DFT results

Crystal & Symmetry & System & Functional & Theoretical smallest direct gap [eV] & experiment \\
\hline
matlockite-type BaFBr & P4/nmm, no. 129 & uniaxial strain ∥ [110]: -2.4% & DFT (PBE) & 4.716 & unstrained BaFBr (P4/nmm): optical gap = 7.6 eV (excitation spectrum threshold) \\
rhombohedral PbSnSSe & R3m, no. 160 & sheared by +2.25% between the [1$\bar{1}$00] and [0001] axes & hybrid DFT (HSE06) & 0.439 & - \\
tetragonal Sc$_{3}$InGaN$_{5}$ & I4mm, no. 107 & - & DFT (r2SCAN) & 0.882 & - \\
monoclinic WMoS$_{2}$Se$_{2}$ & Pm, no. 6 & - & DFT (PBE) & 1.464 & WMoS2Se2 (alloy, P63/mmc): optical gap = 1.74 eV (nanostructure, UV-Vis absorbance) \\
orthorhombic Sc$_{3}$In$_{2}$N$_{5}$ & Immm, no. 71 & under 20 GPa pressure & rev-vdW-DF2 & 1.031 & - \\
sphalerite ZnSe & - & - & HSE06@PBE & 2.331 & band gap = 2.8 eV (cubic) \\
monoclinic GeSi$_{5}$ & C2/m, no. 12 & - & DFT (PBEsol) & 0.561 & - \\
cubic CsRb$_{3}$H$_{4}$ & Pm$\bar{3}$m, no. 221 & uniaxial strain ∥ [110]: +0.75% & DFT (PBE) & 2.486 & - \\
monoclinic W$_{4}$SSe$_{7}$ & Pm, no. 6 & sheared by +2.4% between the [010] and [001] axes & PBE+D3(BJ) & 1.087 & - \\
monoclinic CdAlS$_{2}$Cl & P2/m, no. 10 & constrained to the CdScS$_{2}$Cl lattice & hybrid DFT (HSE06) & 2.530 & - \\
rhombohedral GaAlSb$_{2}$ & R3m, no. 160 & - & HSE06@PBE & 0.633 & - \\
tetragonal K$_{3}$BaSe$_{2}$Br & P4/mmm, no. 123 & - & B3LYP & 2.062 & - \\